First-principles data

Crystal & Space group & Case & Method & Calculated band gap [eV] & experimental value \\
\hline
VTi₃Si₂Ge₂ & Pm, #6 & - & LAK & 0.00 & - \\
Cu4O3 & I41/amd & -1.5% biaxial strain in the (001) plane & PBE & 0.00 & Cu4O3 (I41/amd): band gap = 1.5 eV (film, optical absorption) \\
NaLi₂CuTiSe₄ & P-42m, #111 & under 2 GPa pressure & HSE06 & 2.57 & - \\
tetragonal rutile SnO₂ & - & biaxially strained by +2.4% in the (110) plane & LAK & 1.41 & unstrained SnO2 (P42/mnm): band gap = 3.54 eV \\
Mg3Hg3S5Se & P3m1 & on the lattice of Mg3Pb3S5Se & PBE & 0.00 & - \\
PdHg₂Zn & Pmm2, #25 & biaxially strained by +1.5% in the (001) plane & PBEsol & 0.00 & - \\
B8N6PAs & Pmm2 & at 3 GPa & GFN1-xTB (tight binding) & 0.00 & - \\
PtFe & C2/m, #12 & - & PBEsol & 0.00 & PtFe (P4/mmm): band gap = 0 eV (metallic, no gap) \\
BaTiO₃ & Amm2, #38 & biaxially strained by -2.4% in the (001) plane & GW (G0W0@PBE) & 3.67 & unstrained BaTiO3 (P4mm): band gap = 3.2 eV \\
TaNbMo2 & P2/m & - & PBE & 0.00 & - \\
Cd6As3Sb & R-3m & - & PBE & 0.00 & - \\
SrHfO₃ & R3m, #160 & in the unit cell of SrTiO₃ & GW (G0W0@PBE) & 5.77 & unstrained SrHfO3 (cubic perovskite, Pm-3m): band gap = 6.1 eV \\